First-principles data

- VNi2, (010) film, ~7 Å thick, outermost V replaced by Cr: LDA (VWN) density of states within about 0.2 eV of the Fermi level 1.401 states/eV per atom, spin polarisation near the Fermi level 3.56 %, largest spin moment on one atom 2.188 μB
- rutile titanium dioxide(001), d_slab = 7.4 Å: PBEsol electron affinity 4.1 eV; vs lab value: TiO2 (rutile, P42/mnm): electron affinity 4 eV
- rutile hafnium oxide(001), d_slab = 4.9 Å: SevenNet-0 (machine-learned potential) surface energy 2.2 J/m2
- Cu2O (Pn-3m), Cd substituting for Cu, 1 in 16: PBE+U (remark: doubtful) net spin moment of the cell 0.000 μB, largest spin moment on one atom 0.000 μB
- Cu5Zn(10-10) (P-3m1, No. 164), d_slab = 4.4 Å: BLYP work function 4.1 eV
- In3PSb2(11-20) (P3m1, No. 156), d_slab = 4.5 Å: PBEsol ionization energy 5.0 eV
- ZnSiCS (R3m, No. 160): PBE+D3(BJ) density of states within about 0.2 eV of the Fermi level 0.225 states/eV per atom, mean Fermi velocity 3.369 10⁵ m/s
- PtNiCu2 (C2/m, No. 12): optB88-vdW (remark: doubtful) mean Fermi velocity 4.419 10⁵ m/s
- AgCu2Sn (Ama2), (100) surface, 4.4 Å film: PBEsol+D3(BJ) (remark: doubtful: it includes the strain energy of another functional's geometry) surface energy 1.7 J/m2
- PtNiSi2 (P4mm), (110) surface, 6.9 Å film: LDA density of states within about 0.2 eV of the Fermi level 0.257 states/eV per atom
- Mn4SSe7 (R3, No. 146), Vac_Mn× (next to 6 Se), 24-site supercell: PBE mean outward shift of the defect site's first shell of neighbours 0.057 Å, largest shift of a host atom 0.063 Å
- chalcopyrite CdGeP2 (I-42d), (110) surface, 10.1 Å film: HSE06@PBE calculated smallest direct gap 1.773 eV; vs lab value: bulk CdGeP2 (I-42d): band gap 1.8 eV
- Ti3Ag(111) (Pm-3m, No. 221), d_slab = 9.3 Å: SevenNet-l3i5 (machine-learned potential) surface energy 1.0 J/m2
- Si3CGe2 (P3m1, No. 156), Si_C×, relative to the pure elements, supercell of 24 atoms: SevenNet-l3i5 (machine-learned potential) formation energy -0.7 eV
- CaFCl(11-20) (P6_3/mmc, No. 194), d_slab = 5.9 Å: PBE calculated smallest direct gap 4.831 eV
- Ti2PtZn(110) (P4mm, No. 99), d_slab = 4.6 Å: PBE density of states within about 0.2 eV of the Fermi level 1.017 states/eV per atom
- AlB2-type ScB2 (P6/mmm), (11-20) surface, 7.8 Å film: AM05 (remark: doubtful) density of states within about 0.2 eV of the Fermi level 0.346 states/eV per atom
- Al4B4N4Sb3As (P-6m2, No. 187): PET-MAD-S 1.6+D3(BJ) (machine-learned potential) formation energy 0.1 eV/atom
- Pb2AlTaO6 (Fm-3m): PBEsol mean electronic relative permittivity 6.593, long-wavelength refractive index (mean over directions) 2.568, birefringence (extraordinary less ordinary index) 0.000
- SiGe(100) (Ama2, No. 40), H-terminated 3.9 Å slab: PBE0@PBE electron affinity 2.2 eV
- MgZnAl4O8 (F-43m), neutral H interstitial, 28-atom cell: PBEsol largest shift of a host atom 0.049 Å
- digallium pentatelluride(100) (I4/m, No. 87), d_slab = 7.9 Å: r2SCAN surface energy 0.2 J/m2
- HInO2 (Pmn2_1, No. 31): PBE calculated band gap 1.8 eV; vs lab value: optical gap 3.7 eV (at an unstated temperature, by diffuse reflectance, on a powder)
- HfSiC2 (P3m1, No. 156), P_C (site 3 of 6), doped with 16.7% phosphorus: r2SCAN lattice constant a 3.372 Å, lattice constant c 17.38 Å, mean distance from the doped site to its 4 nearest neighbours 2.334 Å, change in volume per atom 9.178 %
- β-lead(II) oxide: PBE+D3(BJ) lattice constant a 5.874 Å, lattice constant b 5.533 Å, lattice constant c 4.790 Å, density 9.524 g/cm³, mean distance to the nearest neighbour 2.256 Å, mean spacing of the layers 5.874 Å; vs lab value: a = 5.891, b = 5.489, c = 4.775 Å (diffraction, on the paper's own axes), density 9.6 g/cm³ (β, orthorhombic (massicot))
- HfZr2TiSi4 (Pm, No. 6): r2SCAN density of states within about 0.4 eV of the Fermi level 0.308 states/eV per atom
- La2PdPt3Ga3Al3 (P3m1, No. 156): PET-MAD-S 1.6 (machine-learned potential) bulk modulus 105 GPa
- ScYO3 (R3c, No. 161), Sc_Y×, 30-site supercell: PBEsol mean outward shift of the defect site's first shell of neighbours -0.097 Å, largest shift of a host atom 0.151 Å
- tin (P6_3/mmc, No. 194): SCAN density of states within about 0.4 eV of the Fermi level 0.090 states/eV per atom
- IGZO(11-20) (R3m, No. 160), d_slab = 5.0 Å: PBE+D3 (remark: doubtful: it includes the strain energy of another functional's geometry) surface energy 1.4 J/m2
- In5AlN6 (P3m1, No. 156), O_i×, 36-site supercell: RPBE calculated gap between filled and empty levels 0.137 eV
- MoWSi4 (Cmmm), (100) surface, 9.0 Å film: SCAN density of states within about 0.2 eV of the Fermi level 0.409 states/eV per atom